r²SCAN+D3(BJ) predicts that cubic ZnRbSb (space group F-43m) has an atomic volume of 30.1 A^3/atom.
AM05 predicts that trigonal GaCu2ScO4 (space group P-3m1) has an atomic volume of 11.8 A^3/atom.
HSE06 predicts that tetragonal W2ZrTa3 (space group P4/mmm) has an atomic volume of 18.0 A^3/atom.
PBEsol predicts that monoclinic scandium sesquiselenide (space group P2_1/m) has an atomic volume of 23.7 A^3/atom.
r²SCAN+rVV10 gives monoclinic AlB3N4 (space group Cm) (-0.8% uniaxial strain along [100]) an atomic volume of 8.4 A^3/atom.
PET-OMat-S+D3(BJ) (machine-learned potential) gives CaTe (space group P63/mmc) (+0.5% uniaxial strain along [1-100]) an atomic volume of 31.6 A^3/atom. As measured, unstrained CaTe (Fm-3m) has a volume of 31.93 Å³/atom (diffraction).
HSE06 gives rutile SnO2 (space group P42/mnm) an atomic volume of 12.1 A^3/atom. In the lab, it shows a volume of 11.92 Å³/atom (diffraction).
MACE-MPA-0 (machine-learned potential) predicts that monoclinic AgLa2P2O (space group C2/m) has an atomic volume of 21.2 A^3/atom.
r²SCAN predicts that orthorhombic AuCuPd8 (space group Cmmm) has an atomic volume of 14.9 A^3/atom.
r²SCAN+D3(BJ) predicts that CuSiO3 (space group Pmma) (+0.5% biaxial strain in the (001) plane) (remark: not the ground state) has an atomic volume of 11.3 A^3/atom. Experimentally, unstrained CuSiO3 (R-3) has a volume of 15.50 Å³/atom (diffraction).
PBEsol predicts that cubic dilithium sulfide has an atomic volume of 15.1 A^3/atom. Experiment gives it a volume of 15.62 Å³/atom (diffraction).
optB88-vdW predicts that trigonal Ga2AgPd2Y (space group P-3m1) has an atomic volume of 18.1 A^3/atom.